Calculated properties

[DFT-HSE06] gamma-MoC, gold at the molybdenum position, 1 in 18: density of electronic states g(E) within roughly 0.4 eV on either side of the Fermi level = 0.200 states/eV per atom
[r2SCAN+SOC] scandium rhodium germanide Sc4Rh7Ge6 [Im-3m], bismuth at the germanium position, 16.7% Bi: density of electronic states g(E) within roughly 0.4 eV on either side of the Fermi level = 0.379 states/eV per atom
[DFT (LDA)] α-cristobalite GeO2, neutral vacant germanium site, 24-atom cell, O-rich (remark: doubtful: it includes the strain energy of another functional's geometry): energy of formation = 6.2 eV
[DFT-HSE06] Ra2CaWO6 [Fm-3m], (110) surface, 6.0 Å film: calculated direct gap Eg,dir = 3.623 eV
[DFT-HSE06] HfNbCSn, (10-10) thin film, about 8 Å thick, with Al for the outermost Sn: density of electronic states g(E) within roughly 0.2 eV on either side of the Fermi level = 0.563 states/eV per atom
[DFT-PBEsol] Rh2Au3Zn4 intermetallic [P-3m1], (10-10) slab, 14.8 Å film: γ_surf = 1.7 J/m²
[DFT-HSE06] Ti5Nb3C2N6 [Pm], neutral vacant niobium site (next to 1 C and 5 N), 32-atom cell: density of electronic states g(E) within roughly 0.4 eV on either side of the Fermi level = 0.282 states/eV per atom
[r2SCAN+D3(BJ)-ATM] GaSF, cadmium at the gallium position in a sheet, 1 in 12: total magnetization of the cell = 1 μ_B, largest on-site spin moment = 0.228 μ_B
[BEEF-vdW] ordered Hg0.25Zn0.75Te(010) surface [Cm], 4.4 Å film: electron affinity χ = 3.6 eV
[r2SCAN+SOC] strontium plutonium oxide SrPuO4 [R-3m], nitrogen at the oxygen position (4-fold site), 1 in 16: total magnetization of the cell = 6.745 μ_B, largest on-site spin moment = 2.298 μ_B, largest orbital moment magnitude on any atom = 1.300 μ_B
[PBEsol+DMFT] iron silicide FeSi2 [P4/mmm], (101) slab, 4.8 Å film: maximum PM-phase persistent d-shell moment = 0.246 μ_B, largest instantaneous d-electron local moment = 1.662 μ_B, m*/m_band = 1.342
[DFT-HSE06] BiPO4(100) surface [Cmcm], 7.0 Å film: calculated VBM–CBM gap = 5.3 eV; vs observed: bulk BiPO4 (P21/c): band gap = 4.49 eV (powder, diffuse reflectance)